## Mn2FeNi3 [Pmmm]
MEAM (force field) results
bulk modulus: 168 GPa

## Al3B5As8 [Pm]
PBEsol results
formation energy: 0.18 eV per atom

## moncheite (PtTe₂)
PBE+D3(BJ) results
lattice constant a: 4.054 Å
lattice constant c: 5.073 Å
density: 10.36 g/cm³
mean distance to the nearest neighbour: 2.705 Å
shortest distance from Te to its first shell of neighbours: 2.705 Å
longest distance from Te to its first shell of neighbours: 2.705 Å
experiment: a = 4.01, c = 5.201 Å (CdI2 type), density = 9.8 g/cm³ (CdI2 type, single crystal, slightly Pt-deficient, trace S, hydrostatic weighing)

## ClI₂PbTl [P4/mmm]
PBE0 results
computed band gap: 2.41 eV

## Al₈As₇P [Pm]
GFN1-xTB (tight binding) results
elastic Debye temperature: 333.4 K

## natrotantite (Na₂O₁₁Ta₄)
HSE06 results
computed smallest direct gap: 5.100 eV
experiment: smallest direct gap = 4.5 eV (powder, UV-vis diffuse reflectance)

## BaHfO₆PbSr [Pmm2]
r2SCAN results
computed smallest direct gap: 1.906 eV

## AlIn₃Sb₄ [P3m1]
HSE06 results
computed band gap: 0.59 eV

## CdMgO₃Zn [Cm]
LDA results
hole mass (harmonic mean over directions): 0.526 m_e

## berlinite (AlO₄P)
HSE06@PBE results
computed band gap: 7.61 eV
experiment: AlO4P (phase not stated): optical gap = 8.1 eV

## Zr3N4 [Fd-3m]
PBEsol results
density: 5.844 g/cm³
mean distance to the nearest neighbour: 2.123 Å
lattice constant a: 9.083 Å
mean distance from the Zr site to its first shell of neighbours: 2.174 Å
experiment: Zr3N4 (phase not stated): density = 5.9 g/cm³

## As₂CrFe [P3̄m1]
WC results
density of states within about 0.2 eV of the Fermi level: 0.649 states/eV per atom
mean Fermi velocity: 3.438 10⁵ m/s
spin polarisation near the Fermi level: 39.21 %
largest spin moment on one atom: 2.466 μB

## GdHgPtZn [F4̄3m]
r2SCAN results
computed band gap: 0.00 eV

## HfMoTe₄, nanosheet, constrained to the TiMoTe₄ lattice
HSE06 results
remark: doubtful: this k-mesh is coarse for a metal
work function: 4.94 eV

## GeSi₅W₃ [Cm]
PBE results
remark: doubtful
density of states within about 0.2 eV of the Fermi level: 0.109 states/eV per atom

## Ag₂HfO₄Pb [P3̄m1]
RPBE results
density of states within about 0.2 eV of the Fermi level: 0.407 states/eV per atom